1. hexagonal diamond Si (space group P63/mmc), +1% biaxial strain in the (10-10) plane: LAK calculated band gap 0.92 eV; vs experiment: unstrained Si (4-layer polytype, P63/mmc): band gap = 1.2 eV (optical transmission)
2. CdAu6Li (space group P4/mmm): SevenNet-0 (machine-learned potential) elastic constant C44 4.95 GPa
3. rock salt cadmium telluride: DFT-LDA (remark: without LO-TO splitting) highest zone-center phonon 95 cm⁻¹; vs experiment: CdTe (F-43m): highest zone-centre phonon = 141 cm⁻¹ (Raman scattering)
4. VTaO5 (space group P21/m): PBE+D3(BJ) (remark: doubtful) hole mass (harmonic mean over directions) 2.624 m_e
5. AlW2Ti2C3 (space group P3m1), +2% [0001] uniaxial strain, lateral dimensions fixed: DFT (r2SCAN) density of states within about 0.4 eV of the Fermi level 0.287 states/eV per atom, energy relative to the unstrained cell 5.281 meV/atom, uniaxial stress, positive in tension 7.176 GPa
6. simple cubic bismuth: DFT (r2SCAN) density 10.07 g/cm³, mean distance to the nearest neighbour 3.255 Å, lattice constant a 3.255 Å, mean distance from the Bi site to its 6 nearest neighbours 3.255 Å; vs experiment: Bi (native bismuth, R-3m): density = 9.8 g/cm³
7. ordered Hf0.25Ti0.75O2 (space group C2/m), +1.6% [001] uniaxial strain: GFN1-xTB (tight binding) volume 9.7 Å³ per atom
8. MgCs4As2Cl12 (space group R-3m), biaxial ε∥ = -0.5%, (10-10) plane: DFT (PBEsol) volume 28.6 Å³ per atom
9. AlAgK2Cl6 (space group Fm-3m), biaxial ε∥ = +0.8%, (001) plane: GLLB-SC electron effective mass 0.35 electron masses
10. molybdenum (space group P63/mmc): DFT (PBEsol) volume 15.6 Å³ per atom; vs experiment: Mo (Im-3m): volume = 15.58 Å³/atom (diffraction)
11. Nb3CN2 (space group Immm): MACE-MPA-0 (machine-learned potential) energy relative to the Pmmn order -0.284 meV/atom
12. Ga6PAs4Sb (space group R3): hybrid DFT (HSE06) calculated smallest direct gap 0.983 eV
13. GeSb2Se2Te2, sheet: DFT (PBEsol) lowest optical phonon at the zone centre (negative if imaginary) 37.30 cm⁻¹
14. TiVO4 (space group Pc): DFT (r2SCAN) density of states within about 0.4 eV of the Fermi level 0.297 states/eV per atom, spin polarisation near the Fermi level 99.44 %, largest spin moment on one atom 1.012 μB
15. HgHF (space group F-43m): PBE+rVV10L lowest optical phonon at the zone centre (negative if imaginary) -317.3 cm⁻¹
16. ordered K0.5Li0.5NbSe2 (space group P-3m1): DFT-LDA (remark: doubtful: it includes the strain energy of another functional's geometry) formation energy -1.13 eV per atom
17. ZrOTe (space group F-43m): SCAN calculated smallest direct gap 1.157 eV
18. Li2GaAlO4 (space group C2/m): DFT (PBEsol) calculated band gap 4.49 eV
19. magnesium aluminate (space group Imma): DFT (PBE) longest distance from O to its first shell of neighbours 2.061 Å
20. FeTeS (space group P21/c), +2% [010] uniaxial strain, lateral dimensions fixed: DFT (PBE) (remark: doubtful) density of states within about 0.4 eV of the Fermi level 0.577 states/eV per atom
21. Zr2HfN3 (space group P-6m2), biaxial ε∥ = +0.5%, (0001) plane: DFT (PBEsol) strain normal to the (0001) plane -0.226 %
22. WMoS4 (space group P-6m2), at 1.5 GPa: PBE+D3(BJ) volume 16.9 Å³ per atom
23. ordered In0.75Ga0.25N (space group P3m1), biaxial ε∥ = +1%, (0001) plane: GFN1-xTB (tight binding) energy relative to the unstrained cell 1.410 meV/atom, mean in-plane stress, positive in tension 1.384 GPa
24. AlCd4Sr5 (space group P4/mmm): DFT (PBE) density of states within about 0.2 eV of the Fermi level 0.670 states/eV per atom